Computed values

LaCrTeO6 in P-31c, (10-10) face, Cr (out of CrTe) termination above a half layer of O, a half layer of O, Te (out of CrTe) and La2O4
functional: r²SCAN+U
m_loc of the uppermost Cr sites: 2.29 μB

8H-ZnS in P6_3mc, Al incorporated on the Zn sublattice (AlZn), Wyck. 2b, frac. coords. 1/3 2/3 0.38
functional: DFT-HSE06
(+/0) CTL below the CBM: 0.04 eV
experiment: ZnS (phase not stated): defect level below the conduction band 0.1 eV (for Al, donor, approximate)

K2AuSb (potassium gold antimonide) in Cmcm, (110) face, a half layer of K termination above Sb
functional: r²SCAN+rVV10
vertical relaxation of surface potassium (negative towards the centre of the slab): -0.46 angstrom

TbSb (terbium antimonide) in Fm-3m, (110) face, a half layer of TbSb termination above TbSb
functional: r²SCAN+rVV10
WF: 4.19 eV

Heusler Fe2TiSn in Fm-3m, (110) face, Fe2TiSn termination above Fe2TiSn
functional: DFT-r2SCAN
γ_surf: 1.62 J/m2

LaYNBr3 in C2/m
functional: DFT-HSE06
calculated monolayer band gap: 3.00 eV

Ti7NbN8 in Fm-3m, dilute O solute on N's site
functional: DFT-r2SCAN
dissolution energy at saturation: 0.27 eV
solute relaxation volume: 1.0 Å³ per solute atom

LaYZn2As2O2 in P4mm, O vacancy (VO), at the chemical potential limit most favorable to the defect
functional: r²SCAN with HSE06 band edges
remark: further charges may be stable
ΔEf(q = +2) with the Fermi energy at the VBM: 0.33 eV
ΔEf(q = +1) with the Fermi energy at the VBM: 0.79 eV
ΔEf(q = 0) with the Fermi energy at the VBM: 2.09 eV

ZnGaON in Pca21, C on O's site, in equilibrium with the phases into which the crystal would decompose
functional: r²SCAN with HSE06 band edges
formation energy (EF = Eg/2): 4.25 eV

zircon-type HfSiO4, N-Ti pair (NO–TiHf)
functional: PBE0
binding energy Eb (isolated defects minus complex) for N_O (q = -1) + Ti_Hf (q = -2) ⇌ (N_O–Ti_Hf) (q = -3): -1.12 eV

BaNb2O6 (barium niobium oxide) in Pbam
functional: DFT-r2SCAN
V/N: 13.9 Å^3/atom
experiment: BaNb2O6 (P21/c): volume 13.86 Å³/atom (diffraction)

Pt-Pb-Bi compound PtPb3Bi in P4_2/mnm, (110) face, Bi termination above 4 Pb
functional: r²SCAN+rVV10
γ_surf: 0.44 J/m2

θ-Al2O3, Pt_i migration, q = +2
functional: DFT-HSE06
migration barrier height along [0 1 0]: 1.12 eV

La6BO6N3 in Cmcm, (010) face, 2 O termination above LaN, from the bulk band edges
functional: DFT-r2SCAN
valence band maximum below the vacuum level: 4.31 eV

YCr6Ge6 (yttrium chromium germanide) in Amm2, neutral Y vacancy (VY), Y-rich limit
functional: DFT-r2SCAN
ΔEf without atomic relaxation: 3.44 eV
ΔM_tot: 0.1 μB

Cu6Zn3Sn3Se4S8 in Cm, Sn vacancy (VSn), Wyckoff site 2a, (x, y, z) = (0.33, 0, 0.17), atomic chemical potentials minimizing the defect formation energy
functional: r²SCAN with HSE06 band edges
ΔEf(q = +2) with the Fermi energy at the VBM: 3.19 eV
ΔEf(q = 0) with the Fermi energy at the VBM: 3.48 eV
ΔEf(q = -3) with the Fermi energy at the VBM: 5.48 eV
ΔEf(q = -4) with the Fermi energy at the VBM: 7.03 eV

Rb2Mg5As4 (rubidium magnesium arsenide) in Cmcm, O incorporated on the As sublattice (OAs), crystallographic site 8f, atomic coordinates (0, 0.27, 0.1)
functional: r²SCAN+rVV10 with HSE06 band edges
number of unpaired spins in charge state +1: 0.00
number of unpaired spins in charge state 0: 1
number of unpaired spins in charge state -1: 0.00

Hf3ZrO8 in P1, Cl on O's site, site 1a at 0.34 0.64 0.6
functional: r²SCAN with HSE06 band edges
(+/0) CTL above the VBM: 5.03 eV
(+/0) CTL below the CBM: 0.75 eV

Cu2ZnSnS4 (copper zinc tin sulfide) in I-4, Al incorporated on the Sn sublattice (AlSn)
functional: r²SCAN with HSE06 band edges
(0/-) CTL above the VBM: 0.06 eV
(0/-) CTL below the CBM: 1.25 eV

C14H14Cl2N4Pb in P2/c
functional: r²SCAN+rVV10
exfoliation energy (E_exf): 14.7 meV/Å^2
exfoliation energy: 27 meV per atom
monolayer IP: 5.16 eV

Cu3Sn in I4/mmm, (001) surface, ending in half a plane of CuSn over 2 Cu
functional: DFT-r2SCAN
WF: 4.59 eV

Ag2Bi2Al2S3Cl8 in P-62c, (0001) face, Cl termination above Al
functional: r²SCAN+rVV10
vertical relaxation of surface chlorine (negative towards the centre of the slab): 0.03 angstrom

MgZnSe2 (magnesium zinc selenide) in P3m1, self-trapped hole (STH)
functional: r²SCAN+rVV10
remark: no self-trapped carrier was found
self-trapping energy: 0.00 eV

LaAlO3, O migration by the vacancy mechanism, rhombohedral, charge +2
functional: CCSD(T) embedded in RPA+
remark: not checked against measurements
barrier height for a single migration step of 2.70 Å (second-shortest distance): 0.77 eV